Task: estimate the r²SCAN result for K2Ca2BiAs (P4mm) (biaxial ε_∥ = -0.75%, (001) plane) (remark: without LO-TO splitting).
Answer: top zone-centre optical mode 213 cm^-1

Task: estimate the GGA-PBEsol result for PdF4 (Fdd2) (remark: without LO-TO splitting).
Answer: top zone-centre optical mode 660 cm^-1

Task: estimate the PET-OMat-S (machine-learned potential) result for HfNb2TaC4 (Pmm2) (remark: without LO-TO splitting).
Answer: top zone-centre optical mode 640 cm^-1

Q: What does GGA-PBEsol give for L12 TiNi3 (Pm-3m) (remark: without LO-TO splitting)?
A: The top zone-centre optical mode is 280 cm^-1.

Q: What does GGA-PBEsol give for FeCu2Al4 (I4/mmm) (remark: without LO-TO splitting)?
A: The top zone-centre optical mode is 386 cm^-1.

Task: estimate the HSE06 result for Nb2Ru (I4/mmm) (remark: without LO-TO splitting).
Answer: top zone-centre optical mode 280 cm^-1

Q: What does HSE06 give for LaCuAs (P63/mmc) (on the lattice of LaAgAs) (remark: without LO-TO splitting)?
A: The top zone-centre optical mode is 153 cm^-1.

Q: What does LDA give for rock-salt ZrC (Fm-3m) (+3% biaxial strain in the (110) plane) (remark: without LO-TO splitting)?
A: The top zone-centre optical mode is 450 cm^-1.
As measured, unstrained ZrC (Fm-3m) has a zone-centre TO phonon of 13 THz (zone-centre optical mode, TO and LO not distinguished).

Task: estimate the GGA-PBEsol result for Ti3Mo2 (R-3m) (+2% (0001) biaxial strain, out-of-plane dimension fixed) (remark: without LO-TO splitting).
Answer: top zone-centre optical mode 240 cm^-1

Task: estimate the GFN1-xTB (tight binding) result for W8Hg (I4/mmm) (+3.6% axial strain in the [001] direction) (remark: without LO-TO splitting).
Answer: top zone-centre optical mode 202 cm^-1

Task: estimate the PET-OMat-S (machine-learned potential) result for SrAsH (P2_1/m) (remark: without LO-TO splitting).
Answer: top zone-centre optical mode 1884 cm^-1

Task: estimate the r²SCAN result for SrHfAu2 (P4/mmm) (lattice fixed to that of SrHfPd2) (remark: without LO-TO splitting).
Answer: top zone-centre optical mode 153 cm^-1

Task: estimate the HSE06 result for ordered Ba0.5Sr0.5Te (R-3m) (+3% axial strain along [11-20] at fixed cross-section) (remark: without LO-TO splitting).
Answer: top zone-centre optical mode 128 cm^-1

Q: What does r²SCAN give for A7 Sb (+1% (11-20) biaxial strain, out-of-plane dimension fixed) (remark: without LO-TO splitting)?
A: The top zone-centre optical mode is 158 cm^-1.
Experimentally, Sb (R-3m) has a highest zone-centre phonon of 150 cm⁻¹ (at room temperature, by Raman spectroscopy, on crystalline antimony of 99.999% purity).

Q: What does PET-OMAD-S (machine-learned potential) give for Cu3SbS4 (P-43m) (remark: without LO-TO splitting)?
A: The top zone-centre optical mode is 299 cm^-1.
In the lab, Cu3SbS4 (I-42m) shows a highest zone-centre phonon of 344 cm⁻¹ (film, Raman).

Q: What does GGA-PBEsol give for CuGaC4N4 (P-43m) (+1.5% axial strain in the [111] direction) (remark: without LO-TO splitting)?
A: The top zone-centre optical mode is 2236 cm^-1.

Q: What does SevenNet-l3i5 (machine-learned potential) give for NaSr2Nb3O10 (P4/mmm) (remark: without LO-TO splitting)?
A: The top zone-centre optical mode is 905 cm^-1.

Task: estimate the MACE-MPA-0 (machine-learned potential) result for Pd3Se2 (R32) (remark: without LO-TO splitting).
Answer: top zone-centre optical mode 141 cm^-1

Task: estimate the r²SCAN result for PdRuF6 (R-3) (+1% (0001) biaxial strain, out-of-plane dimension fixed) (remark: without LO-TO splitting).
Answer: top zone-centre optical mode 577 cm^-1

Task: estimate the PBEsol+D3(BJ) result for GeF4 (I-43m) (P = 1 GPa) (remark: without LO-TO splitting).
Answer: top zone-centre optical mode 714 cm^-1

Q: What does MACE-MPA-0 (machine-learned potential) give for SrCaLa2Cu (P4/mmm) (remark: without LO-TO splitting)?
A: The top zone-centre optical mode is 201 cm^-1.

Task: estimate the Stillinger-Weber (force field) result for Cd7S6Se (R3m) (remark: without LO-TO splitting).
Answer: top zone-centre optical mode 379 cm^-1

Q: What does HSE06 give for PbNbP2O8 (C2/m) (remark: without LO-TO splitting)?
A: The top zone-centre optical mode is 1199 cm^-1.

Q: What does r²SCAN give for Rb2PbZnF6 (Fm-3m) (P = 2.5 GPa) (remark: without LO-TO splitting)?
A: The top zone-centre optical mode is 518 cm^-1.